Simulation summary

wurtzite BP / PBE / volume: 11.8 Å³/atom; vs measured: BP (F-43m): volume = 11.68 Å³/atom (diffraction)
Ge [Ia-3] / PET-MAD-S 1.6 (machine-learned potential) / volume: 21.2 Å³/atom; vs measured: Ge (Fd-3m): volume = 22.63 Å³/atom (diffraction)
GeSi3C [Cm] / PBEsol / volume: 16.1 Å³/atom
trigonal Cd<sub>6</sub>S<sub>3</sub>Se<sub>2</sub>Te [P31m] / PET-OMAD-S (machine-learned potential) / volume: 27.3 Å³/atom
tetragonal tungsten zirconium oxide WZrO<sub>4</sub> [P4/mmm] / MACE-MPA-0 (machine-learned potential) / volume: 11.0 Å³/atom
trigonal titanium molybdenum nitride TiMoN<sub>2</sub> [P-3m1] / PBEsol / volume: 9.6 Å³/atom
ScInGa2O6 [P-3m1] / PBEsol / volume: 11.3 Å³/atom
8H-SiC [P63mc], -1.6% uniaxial strain along [1-100] / PET-MAD-S 1.6+D3(BJ) (machine-learned potential) / volume: 10.1 Å³/atom; vs measured: unstrained SiC (8-layer polytype, P63mc): volume = 10.34 Å³/atom (diffraction)
trigonal W<sub>4</sub>S<sub>7</sub>Se [P3m1], +1.6% biaxial strain in the (0001) plane / r2SCAN+rVV10 / volume: 18.9 Å³/atom
rhombohedral gallium aluminum oxide GaAl<sub>3</sub>O<sub>6</sub> [R-3], +1% biaxial strain in the (0001) plane / LDA / volume: 9.2 Å³/atom
rhombohedral intermetallic Co<sub>2</sub>Cu<sub>3</sub> [R-3m] / PBE / volume: 11.5 Å³/atom
orthorhombic cadmium mercury zinc selenide CdHgZnSe<sub>3</sub> [Imm2], -0.75% uniaxial strain along [100] / MACE-MPA-0 (machine-learned potential) / volume: 28.1 Å³/atom
orthorhombic PbGePBr [Pmn2<sub>1</sub>], -2% biaxial strain in the (010) plane / LDA / volume: 23.3 Å³/atom
tetragonal calcium titanium zirconium oxide Ca<sub>2</sub>TiZrO<sub>6</sub> [P4/mmm] / PBEsol / volume: 12.6 Å³/atom
cubic CsPbF3 [Pm-3m] / PBE / volume: 23.5 Å³/atom; vs measured: volume = 21.77 Å³/atom (diffraction)
In₈TeSSe₆ [Cm], -1.6% (100) biaxial strain / PET-MAD-S 1.6+D3(BJ) (machine-learned potential) / volume: 29.0 Å³/atom
orthorhombic barium strontium titanium oxide BaSrTi<sub>2</sub>O<sub>6</sub> [Amm2] / RPBE / volume: 13.3 Å³/atom
trigonal chromium titanium niobium nitride CrTiNbN<sub>3</sub> [P-3m1], P-3m1 order with 33% unlike pairs / PBEsol / volume: 9.4 Å³/atom
1T-HfSe<sub>2</sub> [P-3m1] / optB88-vdW / volume: 25.7 Å³/atom
As4P3Cl3 [Pc], +1.5% biaxial strain in the (001) plane / PBE+D3(BJ) / volume: 24.3 Å³/atom
orthorhombic tantalum niobium oxide TaNbO<sub>4</sub> [Pmmm], -1.2% uniaxial strain along [010] / r2SCAN / volume: 11.7 Å³/atom
orthorhombic intermetallic FeMnPdNi [Pmmm], +1% uniaxial strain along [010] / PBE / volume: 13.2 Å³/atom
tetragonal lead zinc telluride PbZnTe<sub>2</sub> [P-4m2] / PBEsol / volume: 36.0 Å³/atom
Ca2LaCP [P4mm], +1.5% biaxial strain in the (001) plane / r2SCAN / volume: 25.9 Å³/atom
Nb3N5 [Cmcm] / revPBE / volume: 13.2 Å³/atom
hexagonal tantalum aluminum carbide Ta<sub>2</sub>Al<sub>3</sub>C<sub>4</sub> [P6<sub>3</sub>/mmc], +2% uniaxial strain along [1-100] / PET-MAD-S 1.6 (machine-learned potential) / volume: 11.2 Å³/atom
KCaCO3F [P-6m2] / PBEsol / volume: 14.2 Å³/atom; vs measured: volume = 14.32 Å³/atom (293 K, diffraction)
trigonal cobalt iridium silicide CoIr<sub>2</sub>Si<sub>6</sub> [P-3m1] / PBEsol / volume: 14.4 Å³/atom
cubic AlP / PBE / volume: 20.9 Å³/atom
tetragonal intermetallic Mg<sub>7</sub>La [P4/mmm], -1% biaxial strain in the (001) plane / SevenNet-l3i5 (machine-learned potential) / volume: 25.4 Å³/atom
tetragonal niobium arsenide NbAs [I4<sub>1</sub>md] / PBE / volume: 17.7 Å³/atom; vs measured: volume = 17.39 Å³/atom (diffraction)
hexagonal zinc sulfide ZnS [P6<sub>3</sub>mc] / PET-MAD-S 1.6 (machine-learned potential) / volume: 19.6 Å³/atom; vs measured: volume = 19.78 Å³/atom (16-layer polytype, diffraction)